Calculated properties

Compound; Space group; Theory; Enthalpy of formation [eV atom⁻¹]; experiment
HfWO4; I41/amd, no. 141; r2SCAN+U; -2.90; -
Ag2GaAlTe4; I-4, no. 82; r²SCAN; -0.39; -
CuAlSeS; Cc, no. 9; HSE; -0.89; -
LaTa3O9; Pnma, no. 62; HSE; -3.15; -
Cu2CdSnTe4; I-42m; r2SCAN+rVV10; -0.24; -
MgNiAl3; P4/mmm, no. 123; r²SCAN; -0.26; -
Na2ZnIn3; Cm, no. 8; r²SCAN; -0.18; -
TiMo(PO4)3; R3c, no. 161; r²SCAN; -2.48; -
RbAg2Te2; P21/m; r2SCAN+rVV10; -0.48; -
Ca3Pt4Al7; C2/m, no. 12; r²SCAN; -0.93; -
ScGeSe3; Cmc21; HSE06+D3; -1.04; -
In3O3(BO3); Cm; r²SCAN; -1.96; -
zircon-type ErCrO4; -; r²SCAN; -2.87; -
HfAu; Pm-3m, no. 221; GGA-PBEsol; -0.45; -
Ca2GeS4; Pnma, no. 62; r²SCAN; -1.61; -
natisite-type Li2TiGeO5; -; r²SCAN; -2.53; -
Zn2GeSe4; I-42m, no. 121; r²SCAN; -0.61; -
Zr23S32; P1, no. 1; r²SCAN; -1.81; -
Ti2P; P-62m, no. 189; r²SCAN; -1.15; -
Cs2SiSe3; C2/m, no. 12; r2SCAN+rVV10; -1.19; -
LaCeN2; R-3m, no. 166; r²SCAN; -1.62; -
Ta4SiC2; Cmcm, no. 63; r²SCAN; -0.62; -
Pb3Ti2O7; Imm2, no. 44; r²SCAN; -2.29; -
ZnCr2O4; Fd-3m; r²SCAN; -2.29; formation enthalpy -1550 kJ/mol (298 K, thermochemical tables)